In the lab, WSe2 (P63/mmc) shows a band gap of 1.2 eV (n-type).
Q: What does PBEsol give for 2H-tungsten(IV) selenide [P6$_3$/mmc] (+3.38% shear deformation between [1$\bar{1}$00] and [11$\bar{2}$0])?
A: The computed E$_g$ is 0.98 eV.

Q: What does HSE06 give for Li$_3$NbS$_2$Se$_2$ [Cmm2]?
A: The computed E$_g$ is 3.44 eV.

As measured, unstrained RuO2 (P42/mnm) has a band gap of 0 eV (a metal, no gap).
Task: estimate the r2SCAN+rVV10 result for rutile ruthenia (-3% biaxial strain parallel to (001), zero out-of-plane strain).
Answer: computed E$_g$ 0.00 eV

Task: estimate the PBEsol result for Ni$_3$AgSb$_2$Bi [Cm] (-0.75% axial strain in the [001] direction).
Answer: computed E$_g$ 0.00 eV

Task: estimate the DD-r2SCANH result for Al8P5Bi3 [Amm2].
Answer: computed E$_g$ 0.90 eV

In the lab, MgTa2O6 (P42/mnm) shows a band gap of 4.28 eV (absorption edge in optical transmission).
Task: estimate the HSE06 result for MgTa2O6 [P42/mnm].
Answer: computed E$_g$ 4.46 eV

Task: estimate the r2SCAN+rVV10 result for C$_3$H$_3$BrN$_2$O$_3$ [P2$_1$/m] (+1% (001) biaxial strain).
Answer: computed E$_g$ 3.29 eV

Task: estimate the WC result for magnesium boronitride [P4/mmm] (remark: doubtful: the gap is so narrow that the bands may be crossed or inverted).
Answer: computed E$_g$ 0.05 eV

Task: estimate the PBEsol result for ZrTiVN$_3$ [P3m1] (+0.8% (0001) biaxial strain).
Answer: computed E$_g$ 0.00 eV

Task: estimate the PBEsol result for bismuth oxyselenide [I4/mmm] (-1.6% axial strain in the [100] direction).
Answer: computed E$_g$ 0.38 eV

Task: estimate the r2SCAN result for CoNiGeSi [Pm] (+0.5% biaxial strain in the (001) plane).
Answer: computed E$_g$ 0.00 eV

Q: What does OFR2 give for NbW$_3$Mo [Fmm2]?
A: The computed E$_g$ is 0.00 eV.

Task: estimate the LDA result for C$_{20}$H$_{16}$Br$_2$ [P$\bar{1}$] (1.5 GPa).
Answer: computed E$_g$ 3.14 eV

Task: estimate the HSEsol result for PbNbNO$_2$ [P4/mmm].
Answer: computed E$_g$ 0.66 eV

Task: estimate the HSE06 result for Mn$_6$Ga$_2$Al [C2/m].
Answer: computed E$_g$ 0.00 eV

Q: What does HSE06 give for Hf$_3$Mn$_2$Ag [P4/mmm] (10 GPa)?
A: The computed E$_g$ is 0.00 eV.

Q: What does LDA give for Cs$_3$TeO$_3$F$_3$ [R3]?
A: The computed E$_g$ is 2.89 eV.

Task: estimate the HSE06 result for ZrAg6Al [P4/mmm].
Answer: computed E$_g$ 0.00 eV

Task: estimate the GW (G0W0@HSE06) result for NaSrLaBr$_6$ [P3].
Answer: computed E$_g$ 6.61 eV

Task: estimate the LDA result for NiVO$_4$ [C2/m].
Answer: computed E$_g$ 0.00 eV

Experiment gives ZnSe (F-43m) a band gap of 2.67 eV (300 K, direct).
Task: estimate the rSCAN result for zinc monoselenide (initial structure: zinc blende).
Answer: computed E$_g$ 1.85 eV

Q: What does r2SCAN+D3(BJ) give for YZnSn [P6$_3$/mmc] (+0.5% (0001) biaxial strain)?
A: The computed E$_g$ is 0.00 eV.

Q: What does HSE12 give for FeCo$_4$Ni$_8$ [C2/m] (6 GPa)?
A: The computed E$_g$ is 0.00 eV.

Q: What does HISS give for La$_4$Pb$_3$ [R$\bar{3}$] (remark: doubtful)?
A: The computed E$_g$ is 0.00 eV.